At the r²SCAN level, Y6CP2S3 (C2/m) shows a cell parameter a of 17.07 Å, a unit cell dimension b of 3.876 Å, a cell parameter along the c axis of 7.880 Å, a crystallographic density Dx of 4.611 g/cc, an average nearest-neighbour interatomic distance of 2.673 Å and a β (conventional cell) of 103.6 degrees. At the HSE12s level, rhombohedral BaCa3Rh6Cu2 (R3m, rhombohedral) shows a DOS within ~0.4 eV of EF of 0.595 states/eV per atom. According to SevenNet-0 (machine-learned potential), monoclinic Cd5HgO6 (C2/m, monoclinic) (biaxial ε∥ = +0.8%, (001) plane) has an E(ε) − E(0) of 0.975 meV/atom and a half-trace of the in-plane stress tensor (compression negative) of 1.403 GPa. According to PBEsol, hexagonal Ba2PtCuSb2 (P-6m2, hexagonal) has a DOS within ~0.2 eV of EF of 0.456 states/eV per atom, an isotropic shear modulus μ (Hill approximation) of 27.72 GPa, a Young's modulus E in the Hill approximation of 71.69 GPa, a single-crystal elastic constant C11 of 115.9 GPa, a single-crystal elastic constant C12 of 64.71 GPa and a single-crystal elastic constant C13 of 28.59 GPa. According to B3LYP, rhombohedral Rb4HgP2 (R-3m, rhombohedral) has a calculated energy band gap of 1.8 eV. According to PBEsol, monoclinic WAg2Ni2 (C2/m, monoclinic) (biaxial ε∥ = -3%, (001) plane) has a DOS within ~0.2 eV of EF of 0.380 states/eV per atom, an E(ε) − E(0) of 13.22 meV/atom and a half-trace of the in-plane stress tensor (compression negative) of -3.803 GPa. At the PBEsol level, tetragonal Hf9Pd11 (I4/m, tetragonal) (at 4 gigapascals) shows a calculated energy band gap of 0.0 eV. According to GW (G0W0@r2SCAN), monoclinic Cd4SnSiO8 (P2/m, monoclinic) has a calculated smallest valence-to-conduction band gap at the same k-point of 2.046 eV. According to r²SCAN, Lu4InGaN2 (P-6m2) (on the lattice of Y4InGaN2) has a DOS within ~0.2 eV of EF of 0.468 states/eV per atom, an isotropic shear modulus μ (Hill approximation) of 52.59 GPa, a Young's modulus E in the Hill approximation of 125.6 GPa, a single-crystal elastic constant C11 of 138.5 GPa, a single-crystal elastic constant C12 of 34.49 GPa and a single-crystal elastic constant C13 of 34.04 GPa. At the PBEsol level, orthorhombic La3TiO4Cl5 (Pnma, orthorhombic) shows an atomic volume of 19 Å³ per atom. According to BEEF-vdW, tetragonal Pb2CdSnS4 (P4mm, tetragonal) has an atomic volume of 26 Å³ per atom. According to r2SCAN+D3(BJ), C8H12 (C2/c) (at 4 GPa) has an atomic volume of 7 Å³ per atom. In experiments on C8H12 (C2/c) at ambient pressure, the volume is 7.89 Å³/atom (133 K, diffraction). According to HSE06+D3(BJ), orthorhombic CH3SiNO (Pnma, orthorhombic) (at 4 gigapascals) has a lowest zone-center optical phonon frequency (negative if imaginary) of 75.11 cm^-1. According to r2SCAN+rVV10, trigonal NiPt3O8 (P-3m1, trigonal) has an atomic volume of 11 Å³ per atom. According to PET-OMat-S (machine-learned potential), monoclinic Ag4CuNiSn2 (Pm, monoclinic) has an atomic volume of 18 Å³ per atom. According to PBEsol+SOC, tetragonal Hf2VAl (P4/mmm, tetragonal) has a net magnetic moment μ of 0.2 μB per atom.